{"compound": "orthorhombic SnGeO₄", "space_group": "#65", "system": "(010) surface, 6.6 Å thick film", "method": "PET-OMat-S (machine-learned potential)", "specific surface energy [J/m^2]": 0.82}
{"compound": "trigonal CdMgS₂", "space_group": "#156", "system": "neutral Cd-on-Mg antisite, calculated in a cell of 36 atoms", "method": "DFT-r2SCAN", "average outward displacement of the defect's nearest neighbors [Å]": 0.086, "maximum atomic displacement in the host lattice [Å]": 0.095}
{"compound": "Sb₄S₃Te₃", "system": "freestanding sheet", "method": "DFT-PBE", "remark": "doubtful", "VBM depth below vacuum [eV]": 5.92}
{"compound": "monoclinic CoFe₄", "space_group": "#12", "system": "(100) surface, 6.9 Å thick film", "method": "CHGNet 0.3.0 (machine-learned potential)", "specific surface energy [J/m^2]": 1.55}
{"compound": "alpha-PbO2-type GeO₂", "space_group": "#60", "method": "DFT-PBEsol", "a-axis length [Å]": 4.333, "b [Å]": 5.354, "lattice parameter c [Å]": 4.805, "theoretical density [g/cm^3]": 6.234, "mean nearest-neighbour (NN) spacing [Å]": 1.883, "minimum interatomic distance [Å]": 1.883, "measured": "GeO2 (rutile, P42/mnm): density 6.28 g/cm³ (298 K)"}
{"compound": "monoclinic Al₂AsSb", "space_group": "#8", "method": "revPBE+D3", "E_f [eV atom⁻¹]": -0.32}
{"compound": "antifluorite Li₂O", "method": "HSE06@PBE", "calculated energy band gap [eV]": 6.61, "measured": "band gap 8.0 eV"}
{"compound": "θ-TaN", "space_group": "#187", "system": "(112̄0) surface, 7.3 Å thick film", "method": "PW91", "electron work function [eV]": 4.47, "measured": "TaN (phase not stated): work function 4.3 eV (film, approximate, gate metal)"}
{"compound": "trigonal MoSeTe", "space_group": "#164", "system": "freestanding sheet, 1-layer", "method": "rev-vdW-DF2", "remark": "doubtful", "EA [eV]": 3.66}
{"compound": "tetragonal InScY₂N₄", "space_group": "#119", "system": "Si dopant on a N site (next to 1 In, 2 Sc and 3 Y), site fraction 1/16", "method": "r²SCAN0", "remark": "doubtful", "total magnetic moment per cell [μB]": 0.500, "largest local magnetic moment (spin contribution) [μB]": 0.108}
{"compound": "Cu2Sb-type Fe₂As", "system": "(100) surface, 7.3 Å thick film", "method": "DFT (LDA)", "remark": "doubtful: it includes the strain energy of another functional's geometry", "specific surface energy [J/m^2]": 2.06}
{"compound": "rhombohedral Cr₂F₃Cl₃", "space_group": "#146", "system": "freestanding sheet, layer count 2", "method": "LDA+U", "net magnetization [μB/atom]": 0.75}